DFT results

DFT (r2SCAN) predicts that Mg2Al2S3Te2 [P-3m1] (-2.4% biaxial strain in the (0001) plane) has a calculated band gap of 2.40 eV. DFT (PBEsol) predicts that rhombohedral silver antimony ditelluride has a density of states within about 0.2 eV of the Fermi level of 0.258 states/eV per atom, a mean Fermi velocity of 7.469 10⁵ m/s, a shear modulus (Hill average) of 21.64 GPa, a Young's modulus (Hill average) of 58.05 GPa, an elastic constant C11 of 90.93 GPa and an elastic constant C12 of 41.63 GPa. hybrid DFT (HSE06) gives Cd4 Se4 Sn1 Te1 [R3m, rhombohedral] (remark: doubtful: it includes the strain energy of another functional's geometry) a formation energy of -0.52 eV/atom. DFT (PBEsol) predicts that ordered CdSe<sub>0.25</sub>Te<sub>0.75</sub> [Amm2, orthorhombic] has a formation energy of -0.42 eV/atom. DFT (r2SCAN) gives CsSrH2F [P4/mmm] a lowest optical phonon at the zone centre (negative if imaginary) of 44.71 cm⁻¹, a mean electronic relative permittivity of 2.742, a long-wavelength refractive index (mean over directions) of 1.656 and a birefringence (extraordinary less ordinary index) of -0.012. DFT (r2SCAN) gives Mg<sub>3</sub>PtAl<sub>3</sub>Si<sub>2</sub> (magnesium platinum aluminum silicide) [P-62m, hexagonal] a formation energy of -0.44 eV/atom. N12 predicts that BeOsSi (beryllium osmium silicide) [I4mm, tetragonal] has a hole mass (harmonic mean over directions) of 0.313 m_e, a shear modulus (Hill average) of 203.9 GPa, a Young's modulus (Hill average) of 485.2 GPa, an elastic constant C11 of 495.9 GPa and an elastic constant C12 of 147.6 GPa. DFT (PBEsol) gives ordered BaSe<sub>0.5</sub>Te<sub>0.5</sub> [R-3m, rhombohedral] (at the lattice parameters of Pb<sub>2</sub>SeTe) (remark: doubtful) a mean electronic relative permittivity of 7.596 and a long-wavelength refractive index (mean over directions) of 2.756. DFT (r2SCAN) gives YNiB<sub>2</sub> (yttrium nickel boride) [Amm2, orthorhombic] (uniaxial strain ε = +2.25% along [100]) a lattice constant a of 3.914 Å, a lattice constant b of 4.769 Å, a lattice constant c of 5.928 Å, a density of 5.078 g/cm³, a mean distance to the nearest neighbour of 1.971 Å and a shortest distance from Y to its first shell of neighbours of 2.745 Å. r²SCAN+D3(BJ)-ATM gives Na7 O6 Sb1 [R3, rhombohedral] a lowest optical phonon at the zone centre (negative if imaginary) of 77.74 cm⁻¹, a mean electronic relative permittivity of 2.887, a long-wavelength refractive index (mean over directions) of 1.699 and a birefringence (extraordinary less ordinary index) of -0.012. DFT (LDA) gives Mo<sub>2</sub>IrZn intermetallic [P4/mmm, tetragonal] (remark: doubtful: it includes the strain energy of another functional's geometry) a formation energy of 0.01 eV/atom. PET-MAD-S 1.6 (machine-learned potential) predicts that C1 Sc1 Te1 Y1 [P6<sub>3</sub>mc, hexagonal] has a volume of 20.2 Å³/atom. DFT (PBEsol) gives eta-AuSn4 [Ccce] (-0.8% biaxial strain in the (010) plane) a lowest optical phonon at the zone centre (negative if imaginary) of 32.79 cm⁻¹. MACE-MPA-0 (machine-learned potential) gives NbAuAl intermetallic [P6<sub>3</sub>/mmc, hexagonal] a volume of 16.8 Å³/atom. DFT (PBEsol) predicts that Cs2 Pb1 S3 Se1 Th1 [Pm, monoclinic] (remark: without LO-TO splitting) has a highest zone-center phonon of 271 cm-1. HSE12s predicts that PtCu<sub>2</sub>Al intermetallic [F-43m, cubic] has a lowest optical phonon at the zone centre (negative if imaginary) of 128.2 cm⁻¹. HLE17 predicts that Rb2Po [I4/mmm] has a calculated band gap of 2.46 eV. MACE-MPA-0 (machine-learned potential) gives Zn<sub>2</sub>In<sub>2</sub>O<sub>5</sub> (zinc indium oxide) [R3m, rhombohedral] a formation energy of -1.59 eV/atom. DFT (PBEsol) gives CoPtNi<sub>2</sub> intermetallic [P4/mmm, tetragonal] a formation energy of -0.05 eV/atom. In the lab, C (Fd-3m) shows a smallest direct gap of 7.02 eV (diamond, single crystal, 295 K, reflectance). hybrid DFT (HSE06) gives cubic diamond (carbon) a calculated smallest direct gap of 6.996 eV. DFT (r2SCAN) predicts that CsPbTlCl<sub>6</sub> (cesium lead thallium chloride) [P312, trigonal] (+2% equibiaxial strain in (11-20), other strain components zero) has a mean electronic relative permittivity of 2.776 and a long-wavelength refractive index (mean over directions) of 1.666. As measured, unstrained Cu2MnSnS4 (I-42m) has a saturation moment per atom of 0.5875 μB (in a saturating field, 1.4 K, vibrating-sample magnetometry). DFT (PBEsol) predicts that stannite copper manganese tin sulfide [I-42m, tetragonal] (+1% equibiaxial strain in (110)) has a magnetic moment of 0.60 μB/atom. DFT (PBEsol) predicts that La3Tl3Se2STe3 [Cm] has a mean electronic relative permittivity of 9.002 and a long-wavelength refractive index (mean over directions) of 3.000. hybrid DFT (HSE06) gives Ge5SSe3Te [R3m] (+1% biaxial strain in the (0001) plane, other dimensions held) a calculated smallest direct gap of 0.911 eV, an energy relative to the unstrained cell of 1.859 meV/atom and a mean in-plane stress, positive in tension of 1.239 GPa.